DFT results

B2 FeTi by PET-OMat-S (machine-learned potential) → longitudinal sound speed in the polycrystalline material 6.791 km/s, transverse wave speed c_T in a polycrystalline solid 3.745 km/s, Debye temperature from elastic constants 530.0 K; vs experiment: Debye temperature 529 K (CsCl type, Mossbauer lattice temperature from 78-295 K slope, bare Fe atom mass assumed, 57Fe Mossbauer recoil-free fraction)
TiVSi4 (010) surface (P2/c), slab thickness = 16.9 Å by DFT (PBEsol) (remark: doubtful: it includes the strain energy of another functional's geometry) → surface energy 2.2 J m⁻²
La2CoNi (11-20) surface (R3m), slab thickness = 8.1 Å by DFT (PBEsol) (remark: doubtful: it includes the strain energy of another functional's geometry) → surface energy 1.2 J m⁻²
Li (Im-3m) by PET-OMAD-S (machine-learned potential) → Voigt–Reuss–Hill shear modulus 3.24 GPa, aggregate Young's modulus Y (VRH) 9.00 GPa, c11 13.54 GPa, c12 13.12 GPa, c44 9.83 GPa, Hill-averaged Poisson ratio 0.387; vs experiment: shear modulus 4.2 GPa (β (bcc, A2)), Young's modulus 11.7 GPa (bcc), C11 13.5 GPa (cubic, single crystal, 298 K, adiabatic), C12 11.3 GPa (single crystal), C44 9.6 GPa (single crystal), Poisson's ratio 0.3734 (cubic, 298 K)
Ag2ClBr (R-3m) by PET-MAD-S 1.6 (machine-learned potential) → ΔE_f -0.6 eV atom⁻¹
ZrSSe (P3m1), sheet, 1 layer by PBE+D3(BJ) → ionization potential (IP) 5.8 eV
Ge2Si7C (Cm), neutral Ge-on-Si antisite (site 5 of 7), 30-atom cell by DFT (PBE) → density of states within about 0.4 eV of the Fermi energy 0.060 states/eV per atom
Al3InGa4O12 (P-3m1) by DFT (PBE) → volumetric mass density 5.230 g/cc, average nearest-neighbour interatomic distance 1.968 Å, lattice constant a 3.186 Å, c 24.08 Å, mean separation ⟨d⟩ between indium and its 6 closest neighbors 2.176 Å, mean separation ⟨d⟩ between aluminum and its 6 closest neighbors 2.051 Å
cubic CdF2 (110) surface, slab thickness = 3.8 Å by PBE0@PBE → ionization potential (IP) 9.9 eV; vs experiment: CdF2 (Fm-3m): ionisation energy 11.7 eV (photoemission threshold, Ar-sputtered and annealed surface, UPS)
CsKF2 (P4/mmm) by PBEsol+D3(BJ) → computed minimum direct band gap 5.121 eV
chalcopyrite CdSiAs2 (I-42d), (110) surface, 6.3 Å film by DFT (PBEsol) → computed minimum direct band gap 0.447 eV; vs experiment: bulk CdSiAs2 (chalcopyrite, I-42d): band gap 1.55 eV
In2GaP3 (I-4m2) by HSE06@PBE → computed minimum direct band gap 1.345 eV